PtPdNi₂Si₂ (platinum palladium nickel silicide) (space group P4mm), -1.6% [001] uniaxial strain by hybrid DFT (HSE06) → calculated band gap 0.00 eV
BiSb₃Te₆ (space group Cm) by B1WC → calculated band gap 0.61 eV [experimental value: BiSb3Te6 (alloy, R-3m): band gap = 0.17 eV (FTIR absorption edge)]
Ti-Pt-Ni-Zn compound TiPtNiZn (space group I-4m2), -0.75% [100] uniaxial strain by LAK → calculated band gap 0.00 eV
LiHSe (space group R3m) by r2SCANh → calculated band gap 3.20 eV
Mg-Rh-Cu compound MgRhCu₂ (space group I-4m2), at the lattice parameters of MgAgCu₂ by hybrid DFT (HSE06) → calculated band gap 0.00 eV
MgZnO₂ (magnesium zinc oxide) (space group P-4m2), under an applied pressure of 20 GPa by GLLB-SC → calculated band gap 4.53 eV [experimental value: Mg0.5Zn0.5O (alloy): band gap = 4.5 eV (film)]
Al₂In₃N₂P₃ (space group R3m), +1.2% [1-100] uniaxial strain by vdW-DF-cx → calculated band gap 0.00 eV
KTlS₂ (potassium thallium sulfide) (space group I4/mcm) by DD-r2SCANH → calculated band gap 2.81 eV